First-principles data

Compound; Symmetry; System; Method; Cell volume per atom [Å³ per atom]; experiment
face-centered cubic Ni; -; -; LDA; 10.0; volume = 10.94 Å³/atom (diffraction)
CdAgPO4; Cmcm; biaxial ε∥ = -1%, (001) plane; PET-OMAD-S (machine-learned potential); 12.3; -
Ag2Y; Fd-3m; -; r2SCAN; 21.4; -
monoclinic CoSb2; P2_1/c; under uniaxial strain of -2.4% in the [100] direction; PBEsol; 19.4; -